DFT results

| compound | symmetry | case | experiment | functional | formation energy [eV/atom] |
|---|---|---|---|---|---|
| Heusler Rh2NiSn | - | no spin | - | r2SCAN | -0.2 |
| Rb2CrF6 | P6_3mc | - | - | r²SCAN+rVV10 | -3.1 |
| LiBi3O4I2 | Amm2 | - | - | r²SCAN+D4 | -1.4 |
| Be2PN3 | Cc | - | - | r2SCAN | -1.2 |
| ZrGeF6 | R3 | - | - | r2SCAN | -3.2 |
| CaAg2 | P6/mmm | - | CaAg2 (KHg2 type, Imma): formation enthalpy = -72.31 kJ/mol, or -0.2498 eV/atom (solution calorimetry) | r2SCAN | -0.2 |
| MgAlCrO4 | Imma | - | - | r²SCAN+U | -3.0 |
| GeI4 | I-43m | - | GeI4 (Pa-3): formation enthalpy = -33.9 kcal/mol, or -0.294 eV/atom (298.15 K) | rev-vdW-DF2 | -0.2 |
| La3Co4Ge4 | I4/mmm | - | - | r2SCAN | -0.6 |
| LiCuB2Se4 | I-4 | - | - | r2SCAN | -0.4 |
| WO3 | Pnma | - | WO3 (yellow, P21/c): formation enthalpy = -840 kJ/mol (298 K) | r2SCAN | -2.2 |
| NiMn2N2 | I4/mmm | - | - | r2SCAN | -0.5 |
| ThRh4B4 | P4_2/nmc | - | - | r2SCAN | -0.6 |
| LiCoPO4 | Pna2_1 | - | - | r²SCAN+U | -2.3 |
| Eu2Rh3IrAs4 | P-4m2 | - | - | r2SCAN | -0.9 |
| TiMnBe4 | F-43m | - | - | r2SCAN | -0.3 |
| NaLiCa2F6 | R3 | - | - | r2SCAN | -3.7 |
| cubic RbSnBr3 | - | - | - | HSEsol | -1.2 |
| Be3P2 | I-42d | - | - | BEEF-vdW | -0.3 |
| V2F5 | C2 | - | - | r²SCAN+U | -3.1 |
| Sr2VO(PO4)2 | Cc | - | - | r²SCAN+U | -3.0 |
| Ti3NiSi8 | Amm2 | - | - | r2SCAN | -0.5 |
| SrIrO3 | R-3c | - | - | r2SCAN | -1.8 |
| Ti7Rh | C2/m | - | - | PBE | -0.2 |